SevenNet-l3i5 (machine-learned potential) run on GeSb2S4 (I-4m2), at 1.5 GPa finished: mean atomic volume = 23 Å³ per atom
PBE run on Ag2InTaO5 (P4mm) finished: mean atomic volume = 15 Å³ per atom
LDA run on AgNi2Al (F-43m) finished: DOS near E_F (about ±0.2 eV) = 0.559 states/eV per atom, Fermi-surface average of v_F = 5.769 10⁵ m/s
SevenNet-l3i5 (machine-learned potential) run on CoNiGeSi (Pmn21) finished: mean atomic volume = 13 Å³ per atom
LDA run on CuZn2O3 (P3m1) finished: mean atomic volume = 11 Å³ per atom
PBEsol run on Ga4InN5 (R-3m) finished: mean atomic volume = 10 Å³ per atom
mBJ run on Na6AsPO8 (P23), at p = 7.5 GPa finished: m_e* = 0.74 m_0
r2SCAN run on PbSnGeTe4, freestanding sheet, strained +1.6% along both in-plane axes finished: calculated energy band gap = 0.0 eV
r2SCAN run on Sr3MgNb2O9 (P-3m1) (remark: without LO-TO splitting) finished: highest optical phonon frequency at Γ = 854 cm⁻¹
MACE-MPA-0 (machine-learned potential) run on Ta3NbC4 (P-6m2) finished: VRH shear modulus G = 79.23 GPa, Hill-averaged Young's modulus = 218.3 GPa, ν_H = 0.378
RPBE run on Sr2HfMnO6 (P4/mmm), +1.2% biaxial strain in the (001) plane (remark: not the ground state; doubtful) finished: DOS near E_F (about ±0.2 eV) = 0.178 states/eV per atom, spin polarisation near the Fermi level = 77.80 %
rVV10 run on NaYF4 (R-3m), uniaxially strained by +1.5% along [0001] finished: mean atomic volume = 14 Å³ per atom
PBEsol run on TiO2 (P42/mnm), on the lattice of SnO2 (remark: doubtful) finished: elastic stiffness constant C12 = 33.72 GPa, ν_H = 0.181, polycrystalline longitudinal elastic wave velocity v_l = 7.450 km s⁻¹ [lab value: unstrained TiO2 (P42/mnm): Poisson's ratio = 0.276 (Hill average of measured elastic constants); unstrained TiO2 (rutile, P42/mnm): C12 = 176.6 GPa, longitudinal speed of sound = 9.21 km/s (isotropic polycrystalline average)]
PBEsol run on WTi2VO8 (C222) finished: DOS near E_F (about ±0.4 eV) = 0.482 states/eV per atom, spin polarisation near the Fermi level = 40.26 %, max. atomic spin moment m_s = 1.652 μB
PBEsol run on Ta2Mo2Co11Ni (Amm2), -1.5% (001) biaxial strain finished: mean atomic volume = 11 Å³ per atom
r2SCAN run on TlSe-type TlInS2 finished: unit-cell parameter a = 7.902 Å, lattice constant c = 6.699 Å, theoretical density = 6.087 g/cm³, avg. NN distance r_NN = 2.711 Å, shortest S–neighbor distance in the first coordination shell = 2.499 Å, maximum distance from S to its first-shell neighbors = 2.499 Å